Simulation summary

At the PBEsol level, Ir2Ni6GeSi7 (space group Pm) (+0.5% biaxial strain in the (001) plane) shows an average volume per atom of 12.7 Å^3/atom.
According to PET-OMat-S (machine-learned potential), NbWAl6 (space group P4/mmm) (at 16 GPa) has an average volume per atom of 14.1 Å^3/atom.
At the PBE level, tetragonal MnO2 (manganese(IV) oxide) (space group P4_2nm) ((001)-plane biaxial strain: +2%) shows an average volume per atom of 9.7 Å^3/atom. As measured, unstrained MnO2 (P42/mnm) has a volume of 9.25 Å³/atom (diffraction).
At the SevenNet-0 (machine-learned potential) level, orthorhombic Li3Ag3Sn2 (space group Pmm2) shows an average volume per atom of 18.5 Å^3/atom.